{"compound": "PtNiSi2", "space_group": "Pmc2_1", "system": "(010)-oriented surface, 17.6 Å thick film", "method": "rVV10", "remark": "doubtful: it includes the strain energy of another functional's geometry", "specific surface energy [J m-2]": 2.08}
{"compound": "HfTiGe2Si2", "space_group": "F222", "system": "tungsten substitutional on hafnium, 25% W doping", "method": "DFT (PBE)", "average DOS within approximately ±0.4 eV of the Fermi level [states/eV per atom]": 0.320}
{"compound": "HfTiC2", "space_group": "R-3m", "system": "neutral hafnium vacancy defect, 28-atom supercell, referenced to the pure elements", "method": "DFT (PBE)", "defect formation enthalpy ΔH_f [eV]": 8.68}
{"compound": "alpha-cristobalite silicon(IV) oxide", "system": "(001)-oriented surface, 8.8 Å thick film", "lab value": "SiO2 (amorphous): ionisation energy = 9.4 eV", "method": "HSE06@PBE", "E_vac − E_VBM [eV]": 9.46}
{"compound": "Hf2W2N5", "space_group": "C2/m", "method": "DFT (PBEsol)", "cell volume per atom [Å³ per atom]": 11.2}
{"compound": "Hf2SeTe3", "space_group": "P3m1", "system": "antimony substitutional on tellurium (site 3 of 3), substituted fraction x = 1/12", "method": "rVV10", "substitution energy [eV]": 1.33}
{"compound": "cobalt ditelluride", "space_group": "Pnnm", "system": "neutral carbon at an interstitial site, tellurium-rich, 24 atoms/cell", "method": "r2SCAN meta-GGA", "defect formation enthalpy ΔH_f [eV]": 4.09}
{"compound": "Ba-122 (barium iron arsenide)", "lab value": "volume = 20.43 Å³/atom (293 K, diffraction)", "method": "DFT (PBE)", "remark": "doubtful", "cell volume per atom [Å³ per atom]": 20.0}
{"compound": "Mg4ZnO5", "space_group": "C2/m", "method": "DFT (PBE)", "orientationally averaged effective hole mass (harmonic average) [m₀]": 1.226}
{"compound": "HfTi4N5", "space_group": "Immm", "system": "(001)-oriented surface, 15.1 Å thick film", "method": "DFT (PBE)", "work function φ [eV]": 3.02}
{"compound": "GST-124", "space_group": "R3m", "system": "selenium substitutional on tellurium (next to 3 Sb), substituted fraction x = 1/16", "method": "LAK", "remark": "doubtful: it includes the strain energy of another functional's geometry", "substitution energy [eV]": -0.12}
{"compound": "Sc3AlN4", "space_group": "R-3m", "system": "Cd substituting for Al, 1 in 4", "method": "r2SCAN meta-GGA", "remark": "doubtful: the moment doesn't fit the electron count, so bands are partly filled on this k-mesh", "net spin magnetisation per cell [μ_B]": 0.780, "largest single-site spin moment (m_max) [μ_B]": 0.075}
{"compound": "CoNiAs2", "space_group": "P-3m1", "system": "(11-20)-oriented surface, 5.4 Å thick film", "method": "DFT (PBE)", "work function φ [eV]": 4.87}
{"compound": "MnBi2S4", "space_group": "R-3m", "system": "2D form, layer count 2", "method": "DFT-LDA", "magnetic moment [μB per atom]": 0.71}
{"compound": "Ni3Sn2Sb2", "space_group": "C2/m", "method": "MACE-MPA-0 (machine-learned potential)", "cell volume per atom [Å³ per atom]": 18.7}
{"compound": "Sc2CO", "space_group": "P-6m2", "system": "neutral Sc vacancy (next to 2 C and 3 O), 32-atom cell, from the pure elements", "method": "DFT (PBE)", "defect formation enthalpy ΔH_f [eV]": 5.16}